Calculated properties

ZrTiCr2Fe2 [Amm2, #38] (-3% equibiaxial strain in (010), other strain components zero) was studied in PET-OMat-S (machine-learned potential), where its E_strained − E_unstrained equals 29.32 meV per atom and its avg. in-plane stress (+ = tension) equals -12.78 GPa.
La2CoGa7 [P-4m2, #115] was studied in DFT-PBE, where its formation energy per atom equals -0.47 eV atom⁻¹.
Within DFT-PBEsol, Cd6Se5Te [R3, #146] ([0001] axis strained uniaxially by +1%) is found to have a CBM effective mass of 0.05 m0.
Ti4S4Se3Te [P3m1, #156] was studied in PBE+D3(BJ) (remark: doubtful), where its N(E) within ~0.4 eV of EF equals 0.522 states/eV per atom.
Within GLLB-SC, Sn4S5Se3 [Cm, #8] is found to have a CBM effective mass of 0.38 m0.
Within DFT-PBEsol, ZrMoSi2 [Pmm2] (remark: without LO-TO splitting) is found to have a highest Γ-point phonon frequency of 404 cm^-1.
In4S3Se3 [R32, #155] was studied in DFT-r2SCAN, where its C33 equals 108.2 GPa, its C44 equals 17.75 GPa, its Poisson's ratio (Voigt–Reuss–Hill average) equals 0.361, its longitudinal sound velocity vl (polycrystalline) equals 4.363 km s⁻¹, its transverse sound velocity vt of the polycrystalline aggregate equals 2.036 km s⁻¹ and its elastic Debye temperature θD equals 236.5 K.
Ba2FeWO6 [Fm-3m, #225] (+2% equibiaxial strain in (001)) was studied in DFT-PBE, where its N(E) within ~0.2 eV of EF equals 0.251 states/eV per atom, its degree of spin polarisation around EF equals -100 % and its largest on-site spin moment equals 3.447 μ_B. Experimentally, unstrained Ba2FeWO6 (I4/m) has an ordered moment of 3.49 μB (for Fe, 10 K, neutron powder diffraction).
Within SevenNet-0 (machine-learned potential), In3GaTe2Se2 [C2] (-0.8% uniaxial strain along [001]) is found to have a volume per atom of 30.6 Å^3/atom.
Ti4CN3 [Cmmm, #65] (-0.5% equibiaxial strain in (100)) was studied in AM05, where its N(E) within ~0.2 eV of EF equals 0.345 states/eV per atom, its E_strained − E_unstrained equals 0.830 meV per atom and its avg. in-plane stress (+ = tension) equals -3.145 GPa.
Hf3TiS4Se4 [P3m1] was studied in PET-MAD-S 1.6+D3(BJ) (machine-learned potential), where its formation energy per atom equals -1.64 eV atom⁻¹.
YSc3AlInN6 [Pmm2, #25] ([100] axis strained uniaxially by +1.6%) was studied in DFT-PBEsol, where its longest N–neighbour distance in the first coordination sphere equals 2.328 Å and its average lateral strain equals -0.335 %.